| crystal | symmetry | system | functional | remark | result | observed |
|---|---|---|---|---|---|---|
| TiV₅W₆(0 0 1) slab | #71 | film 19.5 angstroms in thickness | r²SCAN | - | E_surf 3.10 J/m2 | - |
| HfZr₂Co | #36 | - | HSE12s | - | average DOS within approximately ±0.4 eV of the Fermi level 0.947 states/eV per atom; ΔE_mix vs. Cmcm Zr₃Co and Cmcm Hf₃Co 4.214 meV per atom | - |
| CeTeCl | #129 | - | LDA | - | average DOS within approximately ±0.2 eV of the Fermi level 3.885 states/eV per atom; DOS spin polarization near EF 98.27 %; max. atomic spin moment ms 0.953 Bohr magnetons | - |
| CsCl-type CaPd | Pm-3m | - | GGA-PBEsol | - | calculated band-gap energy 0.00 eV | - |
| ordered Mg₀.₂₅Hg₀.₁₂₅Zn₀.₆₂₅S | #156 | neutral Zn vacancy (VZn) (site 3 of 5), cell size N_atoms = 64 | mBEEF | - | max. atomic spin moment ms 0.273 Bohr magnetons | - |
| AcZn₂VN₄ | #121 | - | SevenNet-0 (machine-learned potential) | without LO-TO splitting | highest Γ-point phonon frequency 734 cm⁻¹ | - |
| TaNi₇As₂(1 0 0) slab | #139 | film 5.5 angstroms in thickness | GGA-PBEsol | - | E_surf 1.95 J/m2 | - |
| Rb₂CdPb | #63 | In-for-Pb substitution (InPb), 1/8 substitution | HSE06 | - | total magnetic moment per cell 1 Bohr magnetons | - |
| AuSn2Sb | R-3m | (11-20) surface, 4.2 Å film | HSE06 | doubtful | WF 4.63 eV | - |
| Ti₂TaCu₆ | #191 | - | PET-MAD-S 1.6 (machine-learned potential) | - | V/N 13.3 A^3/atom | - |
| YNi2Sb2 | P4/nmm | - | GGA-PBEsol | - | enthalpy of formation -0.61 eV/atom | - |
| ordered AlP₀.₂As₀.₂Sb₀.₆(112̄0) slab | #160 | film 8.4 angstroms in thickness | rVV10 | - | calculated band-gap energy 0.92 eV | - |
| LiInI₄O₁₂ | #2 | sheet, 1L nanosheet | r²SCAN+D3(BJ)-ATM | - | calculated band-gap energy 3.78 eV | bulk LiInI4O12 (P-1): band gap 4.27 eV (optical diffuse reflectance) |
| Ba8Sr6Ir | R-3 | (11-20) surface, 11.4 Å film | mBEEF | doubtful: it includes the strain energy of another functional's geometry | E_surf 0.33 J/m2 | - |
| CrAl₁₂(0 0 1) slab | #204 | film 3.7 angstroms in thickness | HSE06 | - | average DOS within approximately ±0.2 eV of the Fermi level 0.284 states/eV per atom; DOS spin polarization near EF -13.06 %; max. atomic spin moment ms 3.825 Bohr magnetons | - |
| β-magnesium molybdate | #12 | Ni-for-Mo substitution (NiMo) (site 2 of 2), 1/4 substitution | PBEsol+DMFT | - | highest long-lived on-site d-electron moment in the paramagnetic (PM) phase 0.000 Bohr magnetons; maximum instantaneous local moment of a d shell 1.264 Bohr magnetons | - |